{"compound": "Au2VTi5", "space_group": "#115", "method": "r2SCAN+D3(BJ)-ATM", "computed bandgap [eV]": 0.00}
{"compound": "CaBa2Se3", "space_group": "#164", "method": "LC-ωPBE", "computed bandgap [eV]": 7.62}
{"compound": "B4P3N", "space_group": "Imm2", "method": "DFT-HSE06", "computed bandgap [eV]": 0.86}
{"compound": "Sr2GeO4", "space_group": "#11", "method": "RS-DDH", "computed bandgap [eV]": 6.78}
{"compound": "AuLaO2", "space_group": "#166", "system": "+1.5% (0001) biaxial strain, out-of-plane dimension fixed", "method": "DD-r2SCANH", "computed bandgap [eV]": 4.44}
{"compound": "ZnMg3Cd2S2Se4", "space_group": "#1", "method": "DFT-r2SCAN", "computed bandgap [eV]": 2.37}
{"compound": "MgCdSeS", "space_group": "Cc", "method": "LC-ωPBE", "computed bandgap [eV]": 7.59}
{"compound": "TiZnAg2Te4", "space_group": "#82", "method": "DSH", "computed bandgap [eV]": 1.47}
{"compound": "Cu3Au-type Ni3Mn", "system": "+1.6% equibiaxial strain in (001)", "method": "HSE12s", "computed bandgap [eV]": 0.00, "measured": "unstrained Ni3Mn (ordered fcc, Pm-3m): band gap 0 eV (metallic, no gap)"}
{"compound": "BiSbSTeSe", "space_group": "#8", "system": "+1% equibiaxial strain in (100)", "method": "B1WC", "computed bandgap [eV]": 0.68}
{"compound": "GaHf2Sb3", "space_group": "#115", "system": "same cell size and shape as Hf2SnSb3", "method": "DFT-HSE06", "computed bandgap [eV]": 0.00}
{"compound": "ZnSnTe2", "space_group": "#160", "system": "under 1 GPa pressure", "method": "N12-SX", "computed bandgap [eV]": 0.51}
{"compound": "Ca4AsP11", "space_group": "#1", "system": "+1% equibiaxial strain in (100)", "method": "DSH", "computed bandgap [eV]": 1.93}
{"compound": "MgSnO2", "space_group": "I4mm", "system": "+1% biaxial strain in the (100) plane", "method": "r2SCAN+D3(BJ)", "computed bandgap [eV]": 2.44}
{"compound": "Al5CuRh4", "space_group": "#187", "method": "r2SCAN+SOC", "computed bandgap [eV]": 0.00}
{"compound": "Si2CGe", "space_group": "#122", "system": "-0.75% equibiaxial strain in (001)", "method": "GLLB-SC", "computed bandgap [eV]": 1.16}
{"compound": "Ga2Al3Sb2As3", "space_group": "#8", "method": "DFT-PBEsol", "computed bandgap [eV]": 0.82}
{"compound": "NbLaO4", "space_group": "#13", "method": "WC", "computed bandgap [eV]": 3.39, "measured": "NbLaO4 (monoclinic fergusonite, C2/c): band gap 4.35 eV (powder, UV-vis diffuse reflectance)"}
{"compound": "SnSSe", "space_group": "#164", "method": "optB88-vdW", "computed bandgap [eV]": 0.89, "measured": "SnSSe (alloy, P-3m1): band gap 1.59 eV (nanostructure, diffuse reflectance)"}
{"compound": "PtLa4", "space_group": "#10", "method": "DFT-PBEsol", "computed bandgap [eV]": 0.00}
{"compound": "VWHfN3", "space_group": "#44", "method": "DFT-HSE06", "computed bandgap [eV]": 0.00}
{"compound": "Ba2IrO3", "space_group": "Immm", "method": "DFT-HSE06", "computed bandgap [eV]": 0.00}
{"compound": "Ba2NCl", "space_group": "R-3m", "method": "DFT-r2SCAN", "computed bandgap [eV]": 1.26}
{"compound": "D019 YMg3", "method": "DFT-HSE06", "computed bandgap [eV]": 0.00}